Computed values

Crystal; Symmetry; System; Theory; Remark; Highest Γ-point phonon frequency [cm^-1]; expt.
MgZn₃O₄; Cmmm; -2.4% uniaxial deformation along [100]; PBEsol; without LO-TO splitting; 528; -
GaAsSSe₃; P1; -; PET-MAD-S 1.6 (machine-learned potential); without LO-TO splitting; 375; -
Nb₄CSb₂P; P3̄m1; -; PBEsol; without LO-TO splitting; 575; -
Ta₂Ir; I4/mmm; -; PET-MAD-S 1.6 (machine-learned potential); without LO-TO splitting; 205; -
NaSbSe₂; R3̄m; -; MACE-MPA-0 (machine-learned potential); without LO-TO splitting; 194; -
HfZr₂N₂; Immm; -; PET-MAD-S 1.6 (machine-learned potential); without LO-TO splitting; 520; -
NbPt₃; P4/mmm; -; r²SCAN; without LO-TO splitting; 230; -
Ga2O3; Ia-3; at 6 GPa; r²SCAN; without LO-TO splitting; 750; Ga2O3 (beta (monoclinic), C2/m) at ambient pressure: highest zone-centre phonon 766.2 cm⁻¹ (single crystal, Raman spectroscopy)
Hf₂NbBi; P4/mmm; fixed Hf₂NbSb cell; PET-OMat-S (machine-learned potential); without LO-TO splitting; 200; -
LiO₂Cl; Cmcm; -; r2SCAN+D3(BJ); without LO-TO splitting; 853; -
Hf₂Sn₃S₁₀; P3̄m1; under +3.6% shear between [112̄0] and [0001]; r2SCAN+D3(BJ); without LO-TO splitting; 366; -
Rb₂MnF₄ (dirubidium manganese tetrafluoride); I4/mmm; -; MACE-MPA-0 (machine-learned potential); "not the ground state; without LO-TO splitting"; 362; -
Hg₆SSe₄Te; P3m1; -; PBEsol; without LO-TO splitting; 245; -
In₃Ga₂As₂Bi₃; R3m; -; PBEsol; without LO-TO splitting; 226; -
InAl₂N₃; P3m1; -; PBEsol; without LO-TO splitting; 817; -
MgY2Rh2; Immm; at 3 GPa; r²SCAN; without LO-TO splitting; 331; -
SnGe₃S₈; C2/m; -; PET-MAD-S 1.6+D3(BJ) (machine-learned potential); without LO-TO splitting; 410; -
MoGaB4; Immm; -; PET-OMat-S (machine-learned potential); without LO-TO splitting; 943; -
infinite-layer LaNiO₂; -; biaxially strained by -0.8% in the (001) plane; r²SCAN; "doubtful; without LO-TO splitting"; 571; -
PdAl₂; Fm3̄m; under +6.75% shear between [110] and [001]; r²SCAN; without LO-TO splitting; 285; -
Al₂In₂N₂PAs; Pmm2; biaxially strained by +1% in the (100) plane; r²SCAN; without LO-TO splitting; 544; -
La₂Ni₃Ge; P6̄m2; -; r²SCAN; without LO-TO splitting; 240; -
TiRhAg₂; I4/mmm; -; HSE06; without LO-TO splitting; 234; -
Sr₂CaRuS₆; I4/m; -; SevenNet-0 (machine-learned potential); without LO-TO splitting; 321; -
LiTi2C; R3m; -; HSE06; without LO-TO splitting; 658; -
BiSbSe₃; P2₁/m; -; PBEsol; without LO-TO splitting; 196; -
ZnGaAlS₂O₂; C2; biaxially strained by -1% in the (001) plane; HSE06; without LO-TO splitting; 719; -
PdAlO₂; R3̄m; -; BEEF-vdW; without LO-TO splitting; 721; -
NiCdGa; Amm2; -; PBEsol; without LO-TO splitting; 282; -
YSc₃C₂Se₂; P3m1; -; SevenNet-0 (machine-learned potential); without LO-TO splitting; 467; -
TiGaB; P6̄m2; biaxially strained by -0.5% in the (0001) plane; HSE06; without LO-TO splitting; 660; -
VPtGe; P2₁/m; biaxially strained by +3% in the (100) plane; PBEsol; without LO-TO splitting; 288; -